Compound; Space group; System; Theory; Remark; Result; experiment
CaScCu2Pb2; P-3m1, #164; -; MACE-MPA-0 (machine-learned potential); -; wavenumber of the lowest-lying optical phonon at the Brillouin zone centre (negative if imaginary) 54.01 1/cm; -
AgZrZn2; P4/mmm, #123; -; r²SCAN; -; wavenumber of the lowest-lying optical phonon at the Brillouin zone centre (negative if imaginary) 112.0 1/cm; -
Cs2NaZnF6; Fm-3m; at 8 GPa; HSE06; -; wavenumber of the lowest-lying optical phonon at the Brillouin zone centre (negative if imaginary) -306.3 1/cm; -
Hg5Se2Te3; R3m, #160; -; r²SCAN; -; wavenumber of the lowest-lying optical phonon at the Brillouin zone centre (negative if imaginary) 15.37 1/cm; -
GaAlN2; R3m, #160; biaxially strained by +2% in the (10-10) plane; PBEsol; -; "wavenumber of the lowest-lying optical phonon at the Brillouin zone centre (negative if imaginary) 110.7 1/cm; direction-averaged optical dielectric constant 5.339; direction-averaged n(0) 2.311"; Al0.5Ga0.5N (alloy, P63mc): electronic permittivity = 4.4 (film, in the basal plane, infrared ellipsometry)
NaTaOCl4; C2, #5; biaxially strained by -2.4% in the (100) plane; r²SCAN+D3(BJ); -; wavenumber of the lowest-lying optical phonon at the Brillouin zone centre (negative if imaginary) 33.30 1/cm; -
La3RhAl3Sn2; P-62m, #189; -; PET-OMat-S (machine-learned potential); -; wavenumber of the lowest-lying optical phonon at the Brillouin zone centre (negative if imaginary) 70.06 1/cm; -
BiSbSe3; Pmn21, #31; -; SevenNet-0+D3(BJ) (machine-learned potential); -; wavenumber of the lowest-lying optical phonon at the Brillouin zone centre (negative if imaginary) 17.61 1/cm; -
A15 V3Sn; Pm-3n, #223; uniaxial strain ∥ [110]: -1.5%; r²SCAN; -; wavenumber of the lowest-lying optical phonon at the Brillouin zone centre (negative if imaginary) 89.92 1/cm; -
Ga3P2Sb; P3m1, #156; -; PBEsol; -; "wavenumber of the lowest-lying optical phonon at the Brillouin zone centre (negative if imaginary) 48.29 1/cm; average lattice thermal conductivity at 300 K 20.93 W/(m K); phonon thermal conductivity κ_ph in the plane normal to c at 300 K 23.70 W/(m K); c-axis component of the lattice thermal conductivity tensor at 300 K 15.39 W/(m K); direction-averaged lattice contribution to the thermal conductivity at 300 K with every element isotopically pure 21.58 W/(m K)"; -
RbKCa2As2; P4mm, #99; -; PBEsol; -; "wavenumber of the lowest-lying optical phonon at the Brillouin zone centre (negative if imaginary) 46.58 1/cm; direction-averaged optical dielectric constant 5.970; average lattice thermal conductivity at 300 K 1.091 W/(m K); phonon thermal conductivity κ_ph in the plane normal to c at 300 K 1.327 W/(m K); c-axis component of the lattice thermal conductivity tensor at 300 K 0.618 W/(m K); direction-averaged lattice contribution to the thermal conductivity at 300 K with every element isotopically pure 1.101 W/(m K)"; -
In3AlPAs3; Pmm2, #25; -; r²SCAN; -; wavenumber of the lowest-lying optical phonon at the Brillouin zone centre (negative if imaginary) 49.41 1/cm; -
ZnSc2ZrN4; I-4; -; r²SCAN; -; wavenumber of the lowest-lying optical phonon at the Brillouin zone centre (negative if imaginary) 164.2 1/cm; -
Hg3Zn2Te5; I-4m2, #119; uniaxial strain ∥ [001]: -2.4%; r²SCAN; -; wavenumber of the lowest-lying optical phonon at the Brillouin zone centre (negative if imaginary) 16.89 1/cm; -
CsN3 (cesium azide); R-3m, #166; -; PBEsol; -; "wavenumber of the lowest-lying optical phonon at the Brillouin zone centre (negative if imaginary) 98.35 1/cm; direction-averaged optical dielectric constant 2.332; direction-averaged n(0) 1.527; signed birefringence (n_ε − n_ω) 0.354"; -
TiIrCoAl; F-43m; -; PBEsol; -; wavenumber of the lowest-lying optical phonon at the Brillouin zone centre (negative if imaginary) 187.1 1/cm; -
LiMn3S4F2; P-3m1, #164; ε = +2% along [11-20], all other strain components zero; rVV10; -; wavenumber of the lowest-lying optical phonon at the Brillouin zone centre (negative if imaginary) 26.95 1/cm; -
Sc4SSe3Te2; R3m, #160; -; rVV10; -; wavenumber of the lowest-lying optical phonon at the Brillouin zone centre (negative if imaginary) 17.66 1/cm; -
Ba2RuInO6; Fm-3m, #225; biaxially strained by +1% in the (111) plane; PBEsol; not the ground state; wavenumber of the lowest-lying optical phonon at the Brillouin zone centre (negative if imaginary) -60.90 1/cm; -
YPt2Cu; P4/mmm, #123; -; HISS; -; wavenumber of the lowest-lying optical phonon at the Brillouin zone centre (negative if imaginary) 103.3 1/cm; -
SrPd2GeP; I4mm, #107; -; PBEsol; -; wavenumber of the lowest-lying optical phonon at the Brillouin zone centre (negative if imaginary) 66.66 1/cm; -
KZrAsO5; C2/c, #15; -; SevenNet-l3i5 (machine-learned potential); -; wavenumber of the lowest-lying optical phonon at the Brillouin zone centre (negative if imaginary) 68.57 1/cm; -
CdCN2 (cadmium cyanamide); I-42d, #122; biaxially strained by -0.75% in the (100) plane; HSE06; -; wavenumber of the lowest-lying optical phonon at the Brillouin zone centre (negative if imaginary) 32.27 1/cm; -
ZnHg2SSe2; Cmc21, #36; -; Stillinger-Weber (force field); -; wavenumber of the lowest-lying optical phonon at the Brillouin zone centre (negative if imaginary) 54.62 1/cm; -